monoclinic La<sub>2</sub>LiNbO<sub>6</sub> [P2<sub>1</sub>/c]; r2SCAN+SOC; r²SCAN bandgap including SOC 3.95 eV
zircon-type LuO<sub>4</sub>P [I4<sub>1</sub>/amd]; r2SCAN+SOC; r²SCAN bandgap including SOC 6.87 eV [expt.: band gap = 8.27 eV (approximate)]
cubic Hf<sub>3</sub>O<sub>8</sub>Si [P-43m]; r2SCAN+SOC; r²SCAN bandgap including SOC 4.80 eV
K2Ag2CaCl6 [C2/m]; r2SCAN+SOC; r²SCAN bandgap including SOC 3.49 eV
tetragonal BaLi<sub>4</sub>N<sub>2</sub> [I4<sub>1</sub>/amd]; r2SCAN+SOC; r²SCAN bandgap including SOC 1.07 eV
monoclinic AsCa<sub>4</sub>ISe<sub>2</sub> [P2/m]; r2SCAN+SOC; r²SCAN bandgap including SOC 0.86 eV
monoclinic Cd<sub>2</sub>Ge<sub>3</sub>O<sub>8</sub> [C2/m]; r2SCAN+SOC; r²SCAN bandgap including SOC 2.47 eV
monoclinic K<sub>3</sub>PO<sub>4</sub>·7H<sub>2</sub>O [P2<sub>1</sub>]; r2SCAN+SOC; r²SCAN bandgap including SOC 5.19 eV
rhombohedral Hg<sub>2</sub>O<sub>6</sub>PbU [R-3]; r2SCAN+SOC; r²SCAN bandgap including SOC 1.35 eV
FrPaF6 [R-3]; r2SCAN+SOC; r²SCAN bandgap including SOC 4.43 eV
monoclinic MgNb<sub>2</sub>O<sub>6</sub> [C2/m]; r2SCAN+SOC; r²SCAN bandgap including SOC 4.39 eV [expt.: MgNb2O6 (Pbcn): optical gap = 4.2 eV (single crystal, 15 K, optical absorption edge)]
FrTl2F7 [Cmmm]; r2SCAN+SOC; r²SCAN bandgap including SOC 2.37 eV